Calculated properties

compound & space group & case & method & remark & result & experiment \\
\hline
Sc4SSeTe4 & No. 6 & - & r²SCAN+D3(BJ) & - & density 4.840 g/cm³; mean distance to the nearest neighbour 2.742 Å; lattice constant a 6.958 Å; lattice constant b 4.019 Å; lattice constant c 10.10 Å; β of the conventional cell 103.2 ° & - \\
Cu8NbTaTi2 & No. 12 & biaxially strained by +2% in the (010) plane & GGA-PBEsol & without LO-TO splitting & top optical phonon 310 cm⁻¹ & - \\
InCoIrTi & No. 216 & fixed ScIrCoIn cell & GGA-PBEsol & - & density of states within about 0.2 eV of the Fermi level 0.423 states/eV per atom; mean Fermi velocity 3.364 10⁵ m/s; spin polarisation near the Fermi level 81.09 %; largest spin moment on one atom 1.054 μB & - \\
CdZnZrLu & No. 139 & - & WC & - & density of states within about 0.2 eV of the Fermi level 0.950 states/eV per atom & - \\
Ta2AgLiO6 & No. 146 & - & GGA-PBEsol & - & calculated smallest direct gap 2.287 eV & - \\
Al2NaS3I & No. 8 & - & PET-MAD-S 1.6 (machine-learned potential) & - & bulk modulus 28 GPa & - \\
MgBaTe2 & No. 123 & - & PET-OMAD-S (machine-learned potential) & doubtful: the cell and its end members may not have kept one structure & energy of mixing from BaTe and MgTe in the Fm-3m structure 223.1 meV/atom & - \\
CaLaN4 & C2 & - & GGA-PBEsol & - & energy of formation -0.83 eV per atom & - \\
In4ZnAs4S & No. 160 & fixed ZnIn4P4S cell & PET-OMat-S (machine-learned potential) & without LO-TO splitting & top optical phonon 318 cm⁻¹ & - \\
AgBaO2 & No. 123 & - & LDA & - & volume 15.7 Å³ per atom & - \\
Ca2MgAu & Cmmm & - & GGA-PBEsol & - & calculated band gap 0.00 eV & - \\
YRb2H5 & No. 107 & - & HISS & - & volume 33.4 Å³ per atom & - \\
Ti3Mo2Si2C7 & R3m & - & r²SCAN & - & lowest optical phonon at the zone centre (negative if imaginary) 44.66 cm⁻¹ & - \\
MgRbSbCl6 & No. 149 & fixed RbMgSbBr6 cell & DD-r²SCANH & - & calculated smallest direct gap 6.015 eV & - \\
ZnCd5STe5 & No. 156 & - & optB86b-vdW & doubtful: it includes the strain energy of another functional's geometry & energy of formation -0.40 eV per atom & - \\
RhMn2B2 & No. 65 & sheared by +4.5% between the [010] and [001] axes & HSE12s & doubtful & energy relative to the unstrained cell 8.683 meV/atom; shear stress 5.499 GPa & - \\
AlPdTi & No. 194 & - & PET-OMAD-S (machine-learned potential) & - & shear modulus (Hill average) 48.76 GPa; Young's modulus (Hill average) 131.4 GPa; elastic constant C11 253.4 GPa; elastic constant C12 118.4 GPa; elastic constant C13 82.60 GPa; elastic constant C33 223.4 GPa & - \\
MoV5 & No. 123 & - & BLYP & - & density of states within about 0.2 eV of the Fermi level 1.586 states/eV per atom & - \\
blue gold (In2Au) & - & uniaxial strain ∥ [110]: -0.75% & HSE & without LO-TO splitting & top optical phonon 119 cm⁻¹ & - \\
Ru2CoAl3 & P4/mmm & - & MS0 & - & density of states within about 0.2 eV of the Fermi level 0.582 states/eV per atom & - \\
ordered CaSe0.8Te0.2 & No. 87 & biaxially strained by -1% in the (001) plane & r²SCAN+D3(BJ)-ATM & - & energy relative to the unstrained cell 2.254 meV/atom; mean in-plane stress, positive in tension -1.376 GPa & - \\
Mn8Pd & No. 139 & fixed PdNi8 cell & PET-OMat-S (machine-learned potential) & without LO-TO splitting & top optical phonon 261 cm⁻¹ & - \\
InB4P4Sb & No. 82 & - & r²SCAN & - & volume 15.0 Å³ per atom & - \\
Cu4AuSb & No. 216 & - & HSE & - & density of states within about 0.2 eV of the Fermi level 0.158 states/eV per atom & - \\
B2Al2NAsP2 & C2 & - & HSE & - & calculated band gap 0.81 eV & - \\
ScLuGe2O7 & No. 5 & - & HSE06+BSE & - & refractive index at 589 nm with excitons 1.961 & - \\
Ru2CaSrGe2 & No. 99 & - & HSE & - & density of states within about 0.4 eV of the Fermi level 0.238 states/eV per atom & - \\
ScGaN2 & Cm & -1% uniaxial strain along [010] & LDA & - & calculated smallest direct gap 1.946 eV & - \\
NaH3N3C3O3Cl & No. 160 & biaxially strained by -0.75% in the (0001) plane & GGA-PBEsol & - & energy relative to the unstrained cell 0.290 meV/atom; mean in-plane stress, positive in tension -0.466 GPa & - \\
Ta2O5 (tantalum(V) oxide) & No. 65 & - & HSE & - & calculated smallest direct gap 4.145 eV & Ta2O5 (Amm2): band gap = 4.0 eV (powder, diffuse reflectance) \\
Al2La2Ca & No. 65 & - & r²SCAN+SOC & doubtful: it includes the strain energy of another functional's geometry & energy of formation -0.30 eV per atom & - \\
ordered Ge0.5Si0.5O2 & No. 65 & - & TASK & - & calculated smallest direct gap 4.895 eV & - \\